{"compound": "SnGeN2", "space_group": "Ima2", "method": "DFT (r2SCAN)", "orientationally averaged electronic relative permittivity εr,∞": 9.047, "n∞ (orientational average)": 3.008}
{"compound": "Sr6PtBi2", "space_group": "P-62m", "method": "PET-OMat-S (machine-learned potential)", "K0 [GPa]": 27}
{"compound": "ordered In0.8Al0.2P", "space_group": "I-4m2", "system": "(100)-oriented surface, t_film = 4.1 Å", "method": "hybrid DFT (HSE06)", "theoretical energy band gap [eV]": 2.51, "experimental value": "In0.8Al0.2P (P63mc): band gap 1.8 eV (nanostructure, 300 K, broad cathodoluminescence peak assigned to the shell)"}
{"compound": "MgMnBi2S4Cl2", "space_group": "C2/m", "system": "(010)-oriented surface, t_film = 5.7 Å", "method": "r²SCAN+rVV10", "remark": "not the ground state", "electron affinity (EA) [eV]": 4.37}
{"compound": "ordered Mg0.375Cd0.25Zn0.375S", "space_group": "Pm", "system": "gallium dopant on a magnesium site (Ga_Mg) (site 3 of 3), 1 out of 6", "method": "r²SCAN+D4", "remark": "doubtful: the moment doesn't fit the electron count, so bands are partly filled on this k-mesh", "theoretical maximum bandgap in the neighbourhood of the Fermi energy [eV]": 1.706, "theoretical highest occupied to lowest unoccupied eigenvalue gap [eV]": 0.000}
{"compound": "polar orthorhombic HfO2", "space_group": "Pca2_1", "system": "silicon dopant on an oxygen site (Si_O) (3-fold site), 1 out of 16", "method": "hybrid DFT (HSE06)", "lattice parameter a [Å]": 5.309, "unit-cell edge length b [Å]": 5.111, "length of lattice vector c [Å]": 5.143, "average distance from the dopant site to its 3 nearest neighbors [Å]": 2.294, "lattice volume change on a per-atom basis [%]": 4.168}
{"compound": "Ti2RhPtCuAgAl2", "space_group": "I-4", "method": "HISS+SOC", "DOS within ~0.4 eV of EF [states/eV per atom]": 0.389}
{"compound": "TiTaCu", "space_group": "P4/nmm", "system": "(100) surface, 4.8 Å film", "method": "hybrid DFT (HSE06)", "remark": "doubtful: it includes the strain energy of another functional's geometry", "specific surface energy [J m⁻²]": 2.26}
{"compound": "MgRh2In", "space_group": "Fm-3m", "system": "(110)-oriented surface, t_film = 8.9 Å", "method": "DFT (r2SCAN)", "electron work function [eV]": 4.34}
{"compound": "Ta2WN3", "space_group": "P3", "system": "neutral N vacancy, 36-atom cell, from the pure elements", "method": "r²SCAN+SOC", "remark": "doubtful: it includes the strain energy of another functional's geometry", "formation energy E_f [eV]": 1.58}
{"compound": "ScInSnF6", "space_group": "P3", "method": "vdW-DF-C09", "K0 [GPa]": 29}
{"compound": "W2Fe3P", "space_group": "P6_3/mmc", "system": "tellurium dopant on a phosphorus site (Te_P), 1 out of 6", "method": "hybrid DFT (HSE06)", "total spin moment per cell [μ_B]": 48.19, "largest on-site spin moment [μ_B]": 2.796}